Calculated properties

| crystal | space group | case | experiment | theory | remark | result |
|---|---|---|---|---|---|---|
| δ-WN (112̄0) | - | 4.3 Å thick film | WN (phase not stated): work function 5 eV | DFT-PBE | - | work function φ 4.41 eV |
| Pb₂K₂Si₂O₇ (101̄0) | #147 | 5.0 Å thick film | - | DFT-PBE | - | surface energy 0.45 J/m² |
| BiAgAsCl | #160 | two-dimensional structure, 4-layer | - | DFT (LDA) | - | cleaving energy 0.78 J/m² |
| AlGaInN₃ (001) | #4 | 14.7 Å thick film | - | DFT-PBEsol | - | E_vac − E_VBM 6.14 eV |
| α-Fe | - | - | saturation moment per atom 2.22 μB (magnetization) | DFT (LDA) | doubtful: the cell isn't fully relaxed | magnetization M 2.04 μB/atom |
| RuO2 | P42/mnm | (100) surface, 4.5 Å film | RuO2 (P42/mnm): work function 4.95 eV (uniformly oxidised above 600 C) | DFT-PBEsol | - | work function φ 5.42 eV |
| Ti₂CN (101̄0) | #166 | 5.2 Å thick film | - | DFT (LDA) | - | work function φ 4.14 eV |
| AlSc₂YN₄ | #160 | neutral Oᵢ, 32-atom host supercell, chemical potentials taken from the elemental phases | - | MACE-MPA-0 (machine-learned potential) | - | formation enthalpy 0.74 eV |
| ordered PtGe₀.₅Si₀.₅ (100) | #31 | 3.6 Å thick film | - | DFT-r2SCAN | - | surface energy 0.98 J/m² |
| Al₂NiCo | #4 | - | - | DFT-PBEsol | - | formation enthalpy -0.53 eV per atom |
| 1T-NiTe2 | P-3m1 | (10-11) surface, 11.1 Å film | - | DFT-PBEsol | - | density of states within about 0.2 eV of the Fermi energy 0.518 states/eV per atom |
| ordered Al₀.₅Ga₀.₅Sb | #115 | - | - | DFT (LDA) | - | bulk modulus B0 56 GPa |
| KCu3S2 | C2/m | (100) surface, 19.8 Å film | - | DFT-r2SCAN | - | electron affinity 2.92 eV |
| ZrCuSi2 | P4/nmm | - | - | DFT-PBEsol | - | formation enthalpy -0.61 eV per atom |
| ordered ZnS₀.₅Te₀.₅ (112̄0) | #156 | 6.1 Å thick film | - | r2SCAN+D3(BJ) | - | E_vac − E_VBM 5.85 eV |
| simple cubic Ge | Pm-3m | (111) surface, 6.2 Å film | Ge (Fd-3m): surface energy 1.06 J/m² ((111) face) | SevenNet-0 (machine-learned potential) | - | surface energy 0.53 J/m² |